Computed values

Task: estimate the r²SCAN+D3(BJ) result for cubic BN (space group Fm-3m).
Answer: V/N 5.3 Å^3/atom
Measurements on BN (F-43m) find a volume of 5.91 Å³/atom (diffraction).

Task: estimate the DFT-r2SCAN result for half-Heusler TiCoAs (at 8 GPa).
Answer: V/N 13.8 Å^3/atom

Task: estimate the DD-r²SCANH result for tetragonal NaLiIn2Se4 (space group I-4).
Answer: theoretical Eg 3.12 eV

Task: estimate the SevenNet-0 (machine-learned potential) result for LaAlB2O6 (space group R-3).
Answer: K0 142 GPa